Computed values

crystal; space group; case; theory; result; observed
monoclinic indium gallium nitride (InGa5N6); Cm; -; DFT-PBE; "cell length a 12.12 Å; b lattice parameter 3.273 Å; cell length c 7.797 Å; ρ_calc 6.090 g/cm^3; mean nearest-neighbour distance 1.978 Å; β (conventional cell) 105.1 deg"; -
trigonal ordered Si0.5Ge0.5; P3m1; -; DFT (LDA); "cell length a 3.875 Å; cell length c 19.22 Å"; -
trigonal zirconium silver germanide (Zr3Ag4Ge2); P31m; -; DFT-PBE; "cell length a 6.943 Å; cell length c 4.066 Å"; -
trigonal ordered WS0.75Se1.25; P3m1; Ta atom occupying a W lattice site (site 4 of 4), 1 in every 12 substituted; PBE+D3(BJ); "cell length a 3.242 Å; cell length c 24.93 Å; average distance from the impurity site to the 6 nearest atoms 2.555 Å; ΔV/V (per-atom volumes) 0.412 %"; -
orthorhombic lithium vanadium oxide (Li3VO4); Pmn2_1; -; DFT-PBEsol; "cell length a 6.295 Å; b lattice parameter 5.423 Å; cell length c 4.922 Å"; a = 6.336, b = 5.456, c = 4.96 Å (powder X-ray diffraction, on the paper's own axes)
tetragonal ordered Hf0.5Ti0.5N; P4/mmm; -; DFT (r2SCAN); "cell length a 3.113 Å; cell length c 4.391 Å"; -
rhombohedral tin arsenide (Sn4As3); R-3m; P atom occupying an As lattice site (site 2 of 2), with 16.7% phosphorus; DFT-PBEsol; "cell length a 4.065 Å; cell length c 35.70 Å; average distance from the impurity site to the 6 nearest atoms 2.780 Å; ΔV/V (per-atom volumes) -1.278 %"; -
orthorhombic scandium cobalt silicide (ScCoSi); Pnma; -; DFT-PBE; "cell length a 6.444 Å; b lattice parameter 3.988 Å; cell length c 6.835 Å; ρ_calc 4.990 g/cm^3; mean nearest-neighbour distance 2.458 Å; closest atom–atom distance 2.329 Å"; a = 6.401 Å (powder, Guinier X-ray diffraction, on the paper's own axes)
monoclinic As3Ga5InP3; Cm; S atom occupying a P lattice site (site 2 of 3), with 11.1% sulfur; DFT-PBEsol; "cell length a 13.21 Å; b lattice parameter 3.988 Å; cell length c 11.26 Å; average distance from the impurity site to the 4 nearest atoms 2.482 Å; ΔV/V (per-atom volumes) 0.680 %"; -
TiPb2S6; P-3m1; N substituting for S (site 1 of 3), 4.17% N; PBE+D3(BJ); "cell length a 3.684 Å; cell length c 16.43 Å; average distance from the impurity site to the 3 nearest atoms 2.279 Å; ΔV/V (per-atom volumes) -2.292 %"; -
Cd3HgS3Se; P3m1; Al substituting for Cd (site 2 of 3), 1 in 12; DFT-PBE; "cell length a 4.247 Å; cell length c 13.89 Å; average distance from the impurity site to the 4 nearest atoms 2.334 Å; ΔV/V (per-atom volumes) -0.372 %"; -
tetragonal intermetallic Zr3Ga2; P4/mbm; Ge atom occupying a Ga lattice site, 1 in every 12 substituted; DFT-PBEsol; "cell length a 7.269 Å; cell length c 3.657 Å; average distance from the impurity site to the 9 nearest atoms 2.796 Å; ΔV/V (per-atom volumes) -0.263 %"; -
rock-salt LaN; Fm-3m; -; DFT-PBE; "cell length a 5.305 Å; ρ_calc 6.802 g/cm^3; mean nearest-neighbour distance 2.653 Å; average distance between La and its 6 nearest neighbours 2.653 Å"; a = 5.3 Å (NaCl type), density 6.73 g/cm³ (cubic, 298 K)
Li6LaYBi4; P2/m; Se substituting for Bi (next to 2 La, 7 Li and 1 Y), 1 in 8; DFT-PBE; "cell length a 7.412 Å; b lattice parameter 4.636 Å; cell length c 8.056 Å; average distance from the impurity site to the 10 nearest atoms 3.091 Å; ΔV/V (per-atom volumes) -2.677 %"; -
monoclinic GeN4SiSn; Pm; Ga atom occupying a Sn lattice site (site 1 of 2), 1 in every 4 substituted; DFT-PBE; "cell length a 7.992 Å; b lattice parameter 3.123 Å; cell length c 8.236 Å; average distance from the impurity site to the 4 nearest atoms 1.895 Å; ΔV/V (per-atom volumes) -1.312 %"; -
rhombohedral BGaSb2; R3m; Ge atom occupying a Ga lattice site, with 25% germanium; DFT-PBE; "cell length a 4.037 Å; cell length c 20.48 Å; average distance from the impurity site to the 4 nearest atoms 2.663 Å; ΔV/V (per-atom volumes) 0.662 %"; -
monoclinic HfPt2Se5Te; Cm; -; r2SCAN+D3(BJ); "cell length a 18.86 Å; b lattice parameter 3.755 Å; cell length c 6.029 Å; ρ_calc 8.490 g/cm^3; mean nearest-neighbour distance 2.550 Å; β (conventional cell) 91.35 deg"; -
tetragonal ordered HfSn0.5Si0.5O4; I-4m2; vanadium atom occupying a Hf lattice site (4-fold site), 1 in every 4 substituted; DFT (r2SCAN); "cell length a 6.562 Å; cell length c 6.433 Å; average distance from the impurity site to the 4 nearest atoms 1.923 Å; ΔV/V (per-atom volumes) -2.608 %"; -
tetragonal ordered PbZr0.5Ti0.5O3; I4mm; -; DFT-PBEsol; "cell length a 5.669 Å; cell length c 8.297 Å"; -
CdHg4Se4Te; Imm2; -; DFT-PBE; "cell length a 4.488 Å; b lattice parameter 4.490 Å; cell length c 31.46 Å; ρ_calc 7.114 g/cm^3; mean nearest-neighbour distance 2.726 Å; closest atom–atom distance 2.698 Å"; -
tetragonal barium zirconium hafnium oxide (Ba3ZrHf2O9); P4/mmm; Bi atom occupying a Hf lattice site, 1 in every 4 substituted; DFT-PBEsol; "cell length a 4.179 Å; cell length c 12.66 Å; average distance from the impurity site to the 6 nearest atoms 2.216 Å; ΔV/V (per-atom volumes) 2.023 %"; -
tetragonal intermetallic LaHg; P4/mmm; biaxially strained by +3% in the (001) plane; DFT-PBEsol; "cell length a 3.957 Å; cell length c 3.657 Å"; -
monoclinic ordered Mg0.125Cd0.375Zn0.5O; Cm; Cu atom occupying a Zn lattice site (site 1 of 3), with 12.5% copper; DFT-PBEsol; "cell length a 11.86 Å; b lattice parameter 6.685 Å; cell length c 5.320 Å; average distance from the impurity site to the 4 nearest atoms 1.988 Å; ΔV/V (per-atom volumes) -0.362 %"; -
trigonal intermetallic NiCuAl3; P3m1; Pd atom occupying a Ni lattice site (site 3 of 3), 1 in every 9 substituted; DFT-PBE; "cell length a 4.115 Å; cell length c 14.86 Å; average distance from the impurity site to the 11 nearest atoms 2.632 Å; ΔV/V (per-atom volumes) 1.050 %"; -